DFT results

FrCuO (space group Cmcm), F substituting for O, 8.33% F
functional: r2SCAN meta-GGA
lattice parameter a: 6.205 angstrom
length of lattice vector b: 10.59 angstrom
unit-cell edge length c: 4.998 angstrom
⟨d_NN⟩ (dopant site, 2-fold coordination): 1.967 angstrom
ΔV/V (per-atom volumes): 0.876 %

Zn2Si2As3Sb (space group C2)
functional: r2SCAN meta-GGA
lattice parameter a: 12.49 angstrom
length of lattice vector b: 5.718 angstrom
unit-cell edge length c: 5.745 angstrom

lanthanum scandium oxide La3ScO (space group R-3m), point defect N_{O}, site fraction 1/7
functional: r2SCAN meta-GGA
lattice parameter a: 7.263 angstrom
unit-cell edge length c: 8.896 angstrom
⟨d_NN⟩ (dopant site, 6-fold coordination): 2.542 angstrom
ΔV/V (per-atom volumes): 0.422 %

hafnium antimonide HfSb2 (space group I4/mcm)
functional: r2SCAN meta-GGA
lattice parameter a: 6.811 angstrom
unit-cell edge length c: 6.178 angstrom

ZrTi6Sn4 intermetallic (space group C2/m), point defect Sb_{Sn} (12-fold site), site fraction 1/12
functional: r2SCAN meta-GGA
lattice parameter a: 9.871 angstrom
length of lattice vector b: 5.702 angstrom
unit-cell edge length c: 8.200 angstrom
⟨d_NN⟩ (dopant site, 12-fold coordination): 3.093 angstrom
ΔV/V (per-atom volumes): -0.100 %

Sc8C2N3 (space group C2/m), B substituting for C, 1 in 4
functional: r2SCAN meta-GGA
lattice parameter a: 11.36 angstrom
length of lattice vector b: 6.561 angstrom
unit-cell edge length c: 5.651 angstrom
⟨d_NN⟩ (dopant site, 6-fold coordination): 2.333 angstrom
ΔV/V (per-atom volumes): 1.488 %

MnGa4 (space group Im-3m)
functional: DFT (PBEsol)
lattice parameter a: 5.517 angstrom
observed: a = 5.596 Å (cubic PtHg4 type, 300 K, powder X-ray diffraction)

Bi1 Na2 Sb1 Te4 (space group P2/m)
functional: r2SCAN meta-GGA
lattice parameter a: 7.696 angstrom
length of lattice vector b: 4.447 angstrom
unit-cell edge length c: 8.001 angstrom

Sc5Fe (space group C2/m)
functional: r2SCAN meta-GGA
lattice parameter a: 11.14 angstrom
length of lattice vector b: 3.248 angstrom
unit-cell edge length c: 7.729 angstrom
theoretical density: 3.592 g/cm³
average nearest-neighbor distance: 2.760 angstrom
β (conventional cell): 112.0 degrees

Cd3 Hg1 S2 Te2 (space group R3m)
functional: r2SCAN meta-GGA
lattice parameter a: 4.399 angstrom
unit-cell edge length c: 43.23 angstrom

TaNb3Mo intermetallic (space group P-1)
functional: r2SCAN meta-GGA
lattice parameter a: 5.445 angstrom
length of lattice vector b: 5.446 angstrom
unit-cell edge length c: 6.473 angstrom

iridium platinum silver oxide IrPt2AgO6 (space group R3)
functional: r2SCAN meta-GGA
lattice parameter a: 5.369 angstrom
unit-cell edge length c: 14.14 angstrom
theoretical density: 11.10 g/cm³
average nearest-neighbor distance: 2.036 angstrom
mean Pt–neighbor distance (6 nearest neighbors): 2.091 angstrom

Ti4PdZn (space group P4/mmm)
functional: r2SCAN meta-GGA
lattice parameter a: 3.063 angstrom
unit-cell edge length c: 10.22 angstrom
theoretical density: 6.289 g/cm³
average nearest-neighbor distance: 2.739 angstrom
mean Pd–neighbor distance (12 nearest neighbors): 2.848 angstrom

niobium telluride Nb3Te (space group Pm-3n)
functional: r2SCAN meta-GGA
lattice parameter a: 5.270 angstrom
observed: a = 5.261 Å

samarium cobalt germanide SmCoGe (space group Pnma)
functional: DFT (PBEsol)
lattice parameter a: 7.262 angstrom
length of lattice vector b: 4.316 angstrom
unit-cell edge length c: 6.556 angstrom
theoretical density: 9.112 g/cm³
average nearest-neighbor distance: 2.542 angstrom
minimum atomic pair distance r_min: 2.385 angstrom

ZrNb2VN4 (space group Pmm2)
functional: r2SCAN meta-GGA
lattice parameter a: 2.977 angstrom
length of lattice vector b: 5.469 angstrom
unit-cell edge length c: 5.164 angstrom

Al1 B1 Ga2 N4 (space group P-42m)
functional: r2SCAN meta-GGA
lattice parameter a: 4.249 angstrom
unit-cell edge length c: 4.247 angstrom

KCaClBr2 (space group Cmcm)
functional: r2SCAN meta-GGA
lattice parameter a: 4.252 angstrom
length of lattice vector b: 14.09 angstrom
unit-cell edge length c: 10.23 angstrom

barium gold nitride Ba2AuN (space group R-3m)
functional: HSE06 hybrid DFT
lattice parameter a: 4.066 angstrom
unit-cell edge length c: 23.98 angstrom

Sc2PdCu2 intermetallic (space group P4/mbm)
functional: r2SCAN meta-GGA
lattice parameter a: 6.896 angstrom
unit-cell edge length c: 3.478 angstrom
theoretical density: 6.494 g/cm³
average nearest-neighbor distance: 2.548 angstrom
minimum atomic pair distance r_min: 2.395 angstrom

Cd2 Se1 Te1 (space group Pmm2)
functional: r2SCAN meta-GGA
lattice parameter a: 4.501 angstrom
length of lattice vector b: 4.501 angstrom
unit-cell edge length c: 18.91 angstrom

barium lead fluoride BaPbF6 (space group R-3m), point defect O_{F}, 4.17% O-doped
functional: HSE06 hybrid DFT
lattice parameter a: 7.675 angstrom
unit-cell edge length c: 7.680 angstrom
average distance from the dopant atom to the nearest neighboring atom: 2.106 angstrom
ΔV/V (per-atom volumes): 0.474 %

HfTa4VC4 (space group R-3m)
functional: r2SCAN meta-GGA
lattice parameter a: 3.131 angstrom
unit-cell edge length c: 44.42 angstrom

CuAlTe2 (space group I-42d), Au substituting for Al, 1 in 10
functional: r2SCAN meta-GGA
lattice parameter a: 6.043 angstrom
unit-cell edge length c: 12.00 angstrom
⟨d_NN⟩ (dopant site, 4-fold coordination): 2.702 angstrom
ΔV/V (per-atom volumes): -0.004 %

Ta2Ag intermetallic (space group P-1)
functional: r2SCAN meta-GGA
lattice parameter a: 3.388 angstrom
length of lattice vector b: 5.478 angstrom
unit-cell edge length c: 6.380 angstrom
theoretical density: 14.50 g/cm³
average nearest-neighbor distance: 2.759 angstrom
mean Ag–neighbor distance (14 nearest neighbors): 3.070 angstrom

Ag2 Ge1 Hg1 Te4 (space group I-4)
functional: r2SCAN meta-GGA
lattice parameter a: 6.430 angstrom
unit-cell edge length c: 12.52 angstrom

calcium niobium oxide Ca6NbO8 (space group I4/mmm)
functional: r2SCAN meta-GGA
lattice parameter a: 6.722 angstrom
unit-cell edge length c: 9.506 angstrom

rhodium copper germanide Rh2CuGe (space group Fm-3m), point defect Fe_{Rh}, site fraction 1/16
functional: r2SCAN meta-GGA
lattice parameter a: 5.935 angstrom
⟨d_NN⟩ (dopant site, 8-fold coordination): 2.593 angstrom
ΔV/V (per-atom volumes): 0.137 %

Ag2 Mg1 S4 Si1 (space group I-42m)
functional: HSE06 hybrid DFT
lattice parameter a: 5.479 angstrom
unit-cell edge length c: 11.66 angstrom
theoretical density: 3.761 g/cm³
average nearest-neighbor distance: 2.286 angstrom
minimum atomic pair distance r_min: 2.137 angstrom

Ti4NbC3N2 (space group R-3m)
functional: r2SCAN meta-GGA
lattice parameter a: 3.055 angstrom
unit-cell edge length c: 37.51 angstrom

magnesium scandium zirconium oxide MgSc2ZrO (space group P4/mmm)
functional: r2SCAN meta-GGA
lattice parameter a: 4.436 angstrom
unit-cell edge length c: 4.558 angstrom

hafnium zirconium nitride HfZr3N2 (space group Amm2), point defect C_{N} (next to 1 Hf and 5 Zr), site fraction 1/8
functional: r2SCAN meta-GGA
lattice parameter a: 3.302 angstrom
length of lattice vector b: 7.681 angstrom
unit-cell edge length c: 7.603 angstrom
⟨d_NN⟩ (dopant site, 6-fold coordination): 2.286 angstrom
ΔV/V (per-atom volumes): 0.762 %